First-principles data

[SCAN] SnZnO2 in R-3m: calculated smallest direct gap = 0.832 eV
[GLLB-SC] ordered ZrSi0.5Ge0.5O4 in Cm: calculated smallest direct gap = 6.352 eV
[DFT-PBEsol] rock-salt HfN (remark: doubtful): elastic constant C11 = 637.5 GPa, Poisson's ratio (Hill average) = 0.253, longitudinal speed of sound in a polycrystal = 6.035 km/s; vs lab value: C11 679 GPa (295 K, neutron scattering), Poisson's ratio 0.25 (cubic)
[DFT (LDA)] CdSnS2 in R3m: lowest optical phonon at the zone centre (negative if imaginary) = 42.46 cm⁻¹
[rev-vdW-DF2] Nb2CuAl in Pmmm, (001)-plane biaxial strain: +2%: density of states within about 0.2 eV of the Fermi level = 0.691 states/eV per atom, mean Fermi velocity = 3.708 10⁵ m/s, mean in-plane stress, positive in tension = 4.065 GPa
[DFT-PBE] h-TiAl2, under uniaxial strain of +2.25% in the [001] direction, other dimensions fixed (remark: without LO-TO splitting): highest zone-center phonon = 335 cm⁻¹
[MACE-MPA-0 (machine-learned potential)] ordered Mg0.5Cd0.5Al2O4 in F-43m: volume = 10.3 Å³ per atom
[DFT-PBE] CaCN2 in R-3m, under uniaxial strain of +2.4% in the [11-20] direction, other dimensions fixed: hole mass (harmonic mean over directions) = 0.895 m_e, energy relative to the unstrained cell = 2.234 meV/atom, uniaxial stress, positive in tension = 2.194 GPa
[DFT (LDA)] YScAl2N4 in P2/m, -1.5% biaxial strain in the (001) plane: volume = 10.1 Å³ per atom
[SCAN] HfTiNbN3 in Imm2 (remark: doubtful: it includes the strain energy of another functional's geometry): formation energy = -1.64 eV per atom
[BLYP] AuGaSeTe in R3m: density of states within about 0.2 eV of the Fermi level = 0.246 states/eV per atom, mean Fermi velocity = 2.914 10⁵ m/s
[DFT-HSE06] Ba3In2O6 in I4/mmm, uniaxially strained by -1.2% along [001]: calculated band gap = 2.27 eV; vs lab value: unstrained Ba3In2O6 (tetragonal, I4/mmm): band gap 2.8 eV (powder)
[PET-OMAD-S (machine-learned potential)] NbMoN2 in P-3m1: formation energy = -0.89 eV per atom
[DFT-PBEsol] ordered Ge2.5Si0.5N4 in I-4: calculated band gap = 1.83 eV
[PET-OMat-S (machine-learned potential)] HfZrNi2Al2 in Amm2, +2% biaxial strain in the (001) plane, other dimensions held: energy relative to the unstrained cell = 11.47 meV/atom, mean in-plane stress, positive in tension = 5.530 GPa
[DFT-PBE] LuAl3O6 in R3: density = 5.951 g/cm³, mean distance to the nearest neighbour = 1.915 Å, lattice constant a = 5.040 Å
[DFT-r2SCAN] Sc4AlN5 in Immm: formation energy = -1.97 eV per atom
[DFT-PBE] ordered Ta1.5Nb1.5Sb in Pmm2: volume = 18.6 Å³ per atom
[vdW-DF-cx] PbSnS2 in R-3m: calculated band gap = 0.00 eV; vs lab value: PbSnS2 (Pnma): optical gap 1.05 eV
[DFT-PBE] InAlO3 in P63/mmc, (10-10)-plane biaxial strain: +1%: calculated band gap = 2.09 eV
[DFT-r2SCAN] ZnGaPS in R3m, -1.5% biaxial strain in the (0001) plane: calculated smallest direct gap = 2.341 eV
[PBE+D3(BJ)] Ga2TeSe in P3m1: lattice constant a = 3.938 Å, lattice constant c = 16.15 Å, density = 5.298 g/cm³, mean distance to the nearest neighbour = 2.517 Å, shortest distance from Se to its first shell of neighbours = 2.528 Å, longest distance from Se to its first shell of neighbours = 2.529 Å
[DFT-PBE] Cd2InGaO5 in P63/mmc, (10-10)-plane biaxial strain: +1.6%: energy relative to the unstrained cell = 3.390 meV/atom, mean in-plane stress, positive in tension = 2.530 GPa
[DFT-PBE] AgBiCl4, free-standing 2D crystal: electron affinity = 4.50 eV
[PET-OMat-S (machine-learned potential)] Co5Ag6Al in P3m1: volume = 14.9 Å³ per atom
[PBE+D3(BJ)] WMoS2Se2 in Pm, -1.5% biaxial strain in the (001) plane: lattice constant a = 5.477 Å, lattice constant b = 3.166 Å, lattice constant c = 12.59 Å, density = 7.637 g/cm³, mean distance to the nearest neighbour = 2.435 Å, shortest distance from Mo to its first shell of neighbours = 2.392 Å
[SCAN] YSc3Ga3N7 in R3m, lattice fixed to that of YSc3In3N7: electron effective mass = 0.42 electron masses
[optB86b-vdW] WSe2, free-standing 2D crystal, biaxial in-plane strain ε = +4%: energy relative to the unstrained cell = 42.72 meV/atom, mean in-plane stress, positive in tension = 5.064 N/m
[DFT-PBEsol] ordered Ta0.5Nb0.5N in P-6m2, (0001)-plane biaxial strain: -1.5%: lattice constant a = 2.908 Å, lattice constant c = 5.583 Å, density = 12.26 g/cm³, mean distance to the nearest neighbour = 2.182 Å, shortest distance from N to its first shell of neighbours = 2.180 Å, longest distance from N to its first shell of neighbours = 2.186 Å
[PET-OMAD-S (machine-learned potential)] TaNbCN in P3m1, (0001)-plane biaxial strain: -1.2%: volume = 13.3 Å³ per atom
[DFT-PBEsol] Pb3S2Se in P-3m1: lattice constant a = 4.215 Å, lattice constant c = 20.67 Å, density = 7.986 g/cm³, mean distance to the nearest neighbour = 2.974 Å
[DFT-PBEsol] SiIn in I-4m2, at 1.5 GPa: density of states within about 0.2 eV of the Fermi level = 0.464 states/eV per atom, mean Fermi velocity = 10.54 10⁵ m/s